When GeTiO4 (Cmmm, no. 65) is calculated with DFT-PBEsol, the cell volume per atom is 9.9 Å^3/atom.
When manganese aluminum (MnAl) (Pm-3m, no. 221) (on the lattice of MnPt) is calculated with WC, the net magnetic moment μ is 1.32 μ_B/atom.
When YZrNi4 (F-43m, no. 216) (at 15 GPa) is calculated with DFT-PBEsol, the cell volume per atom is 13.0 Å^3/atom.
When Sr2BiTaO6 (Amm2) is calculated with DFT-r2SCAN, the E_f is -2.62 eV per atom.
We ran DFT-PBE on titanium dioxide (TiO2) (P3_221, no. 154) (+0.8% biaxial strain in the (0001) plane) and found that its calculated energy band gap is 3.35 eV. Experimentally, unstrained TiO2 (phase not stated) has a band gap of 3.0 eV (bulk).
We ran PET-OMat-S (machine-learned potential) on LaAgOS (P3m1) and found that its cell volume per atom is 22.3 Å^3/atom. Experimentally, LaAgOS (P4/nmm) has a volume of 18.53 Å³/atom (diffraction).
When lithium oxide (Li2O) (Pn-3m, no. 224) is calculated with MACE-MPA-0 (machine-learned potential) (remark: without LO-TO splitting), the highest optical phonon frequency at Γ is 719 cm^-1. Experiment gives Li2O (antifluorite, Fm-3m) a highest zone-centre phonon of 520 cm⁻¹ (powder, Raman spectroscopy).
When LiC (F-43m) is calculated with DFT-PBEsol, the cell volume per atom is 12.8 Å^3/atom. In experiments on LiC (Immm), the volume is 11.99 Å³/atom (diffraction).
We ran rev-vdW-DF2 on In2Al4N5P (P3m1, no. 156) and found that its density of states within about 0.4 eV of the Fermi energy is 0.129 states/eV per atom.
When CdHgZn2Se4 (P3m1) (P3m1 order with 40% unlike pairs) is calculated with DFT-PBEsol, the relative energy taking the P3m1 atomic ordering with 20% unlike-species pairs as zero is -0.362 meV per atom.
When InTaO4 (Cmmm) is calculated with DFT-PBE, the D_calc is 7.822 g cm⁻³, the mean nearest-neighbour (NN) spacing is 2.021 Å, the cell length a is 6.817 Å, the cell parameter along the b axis is 7.090 Å, the length of lattice vector c is 3.161 Å and the mean distance between the tantalum site and the 6 closest atoms is 2.013 Å.
When AlGa2As3 (P3m1) is calculated with DFT-r2SCAN, the lowest optical-branch frequency at the BZ center (negative for an imaginary mode) is 57.76 cm^-1.
When Cd2ZnSe3 (I-4m2, no. 119) is calculated with Stillinger-Weber (force field), the lowest optical-branch frequency at the BZ center (negative for an imaginary mode) is 79.37 cm^-1.
When Cs4HFI2 (Cmmm, no. 65) is calculated with DFT-PBE, the calculated minimum direct band gap is 3.188 eV.
When δ-titanium hydride (Fm-3m, no. 225) is calculated with DFT-r2SCAN (remark: doubtful: the cell is unstable against strain in DFT), the c11 is 102.6 GPa, the c12 is 172.2 GPa and the c44 is -40.81 GPa.
We ran rev-vdW-DF2 on ordered W0.5Mo0.5SeTe (P-6m2, no. 187) and found that its E_f is -0.34 eV per atom.
When Ge3Si7 (R3m) is calculated with GFN1-xTB (tight binding), the harmonic mean of the directional hole effective masses is 0.207 m0, the Hill-averaged shear modulus GH is 43.04 GPa, the E_VRH is 109.7 GPa, the c11 is 145.5 GPa and the c12 is 53.34 GPa.
We ran PBE+U on Sr3ZrTi2O9 (Cmmm, no. 65) and found that its harmonic mean of the directional hole effective masses is 1.234 m0.
When Cs2MnO3 (Cmce, no. 64) is calculated with DFT-r2SCAN, the max. atomic spin moment ms is 2.840 μ_B.
When CaSc2FeO6 (R-3, no. 148) is calculated with DFT-PBEsol, the cell volume per atom is 11.6 Å^3/atom.
We ran DFT-r2SCAN on Hg2Mn4Se5Te (P3m1) and found that its density of states within about 0.4 eV of the Fermi energy is 0.029 states/eV per atom, its spin polarization near EF is 32.13 % and its max. atomic spin moment ms is 4.497 μ_B.
When TaVS5 (Pm, no. 6) is calculated with DFT-PBE, the D_calc is 4.191 g cm⁻³, the mean nearest-neighbour (NN) spacing is 2.325 Å, the cell length a is 4.632 Å, the cell parameter along the b axis is 4.434 Å, the length of lattice vector c is 7.608 Å and the cell angle beta (conventional cell) is 96.00 degrees.
We ran DFT-PBE on a sheet of InI and found that its conduction-band effective mass is 0.24 m0.
We ran DFT-PBE on Pb2MnCdO4 (P4/mmm) and found that its E_f is -1.07 eV per atom.
When TiVMnRu (P4mm, no. 99) is calculated with PET-OMat-S (machine-learned potential) (remark: without LO-TO splitting), the highest optical phonon frequency at Γ is 360 cm^-1.
We ran WC on cubic perovskite LaNiO3 (remark: doubtful: it includes the strain energy of another functional's geometry) and found that its E_f is -2.24 eV per atom.
When wurtzite gallium antimonide (P6_3mc, no. 186) (-2% biaxial strain in the (10-10) plane) is calculated with DFT-PBEsol, the length of lattice vector c is 6.957 Å, the D_calc is 5.732 g cm⁻³, the mean nearest-neighbour (NN) spacing is 2.617 Å, the shortest bond length from Sb to its first coordination sphere is 2.617 Å, the longest Sb bond length in the first coordination shell is 2.634 Å and the out-of-plane strain normal to (10-10) is 1.288 %. In experiments on unstrained GaSb (F-43m), the density is 5.6137 g/cm³ (single crystal, 298 K).
When MnCoP (Pnma, no. 62) is calculated with optB86b-vdW, the density of states within about 0.4 eV of the Fermi energy is 0.623 states/eV per atom, the spin polarization near EF is -12.87 % and the max. atomic spin moment ms is 2.376 μ_B.
We ran PET-OMat-S (machine-learned potential) on Ruddlesden-Popper Sr2TiO4 (I4/mmm) (+2% biaxial strain in the (110) plane) and found that its elastic strain energy is 8.231 meV per atom and its average in-plane normal stress (+ tensile, − compressive) is 4.554 GPa.
We ran PBE0@PBE on ordered Ga0.75Al0.25P (Amm2, no. 38) (-1% biaxial strain in the (001) plane) and found that its calculated energy band gap is 2.86 eV.
We ran DFT-r2SCAN on ZrTi3NbN5 (I4mm, no. 107) (+3% biaxial strain in the (001) plane, other dimensions held) and found that its density of states within about 0.2 eV of the Fermi energy is 0.459 states/eV per atom, its elastic strain energy is 37.51 meV per atom and its average in-plane normal stress (+ tensile, − compressive) is 17.92 GPa.
We ran EAM (force field) on PtAg4 (Immm, no. 71) and found that its incompressibility is 123 GPa.